Simulation summary

Formula, Space group, System, Functional, Calculated band-gap energy [eV], measured
ordered Sn0.25Ge0.75Se0.75Te0.25, Pm, shear strain of +2.25% between the [010] and [100] directions, GW (G0W0 from PBE), 0.76, -
La2PdZnP2O2, P-4m2, -, LAK, 0.00, -
Sr2Ta2O7, Cmc2_1, "+3% biaxial strain in (001), no Poisson relaxation", HSE, 4.26, unstrained Sr2Ta2O7 (Cmcm): band gap = 4.6 eV (powder)
C4H10Cl2N10Zn, C2/c, pressure: 12 GPa, r2SCAN+rVV10, 4.57, -
CuGa2PSe2, I-4m2, -, GGA-PBEsol, 0.18, -
Pb2CdS3, I4/mmm, -, r²SCAN, 0.53, -
γ-InSe, -, -, revM11, 5.06, "band gap = 1.25 eV (γ, single crystal, 298 K, PL peak energy, exfoliated multilayer flake about 20 nm thick, photoluminescence)"
Mo2Se, P-3m1, -, rev-vdW-DF2, 0.00, -
MgSbSe2I, C2/m, -, PBEsol+D3, 1.27, -
C26H16S2, P2/c, -, HSE06+D3(BJ), 3.20, -
AuAlSiSe4, I-4, -, DSH+SOC, 2.55, -
Na2GaI3, C2/m, C2/m-ordered, M05-2X, 5.88, -
AlSeCl, Pmmn, pressure: 1.5 GPa, vdW-DF-cx, 1.26, -
NiAg5In4, C2/m, +1.2% biaxial strain in the (001) plane, HSE, 0.00, -
In4Ga2Sb3As3, P-4m2, -, r2SCANh, 0.38, -
KMoOsO6, P-31c, -, GGA-PBEsol, 0.00, -
Cs2Rb2NiPdSe4, Pmm2, -, CAM-B3LYP, 4.27, -
CoNiAl2, Pmma, +1% biaxial strain in the (010) plane, r²SCAN, 0.00, -
Co5Pt4Ni, Pmmm, -, HSE, 0.00, -
Mg3La2LuN3O3, C2/m, -, HISS, 2.48, -
RuSi, Fm-3m, -, GW (G0W0 from PBEsol), 0.00, RuSi (P213): band gap = 0.26 eV (electrical transport)
RhNiCu2Al4, Imm2, -, HSE, 0.00, -
NbCuAl, Imma, -, GGA-PBEsol, 0.00, -
Ag2GeS3, Cc, -, GGA-PBEsol, 0.26, "Ag2GeS3 (Cmc21): optical gap = 2.04 eV (extrapolated as for an indirect gap, at an unstated temperature, by diffuse reflectance, on a polycrystalline sample)"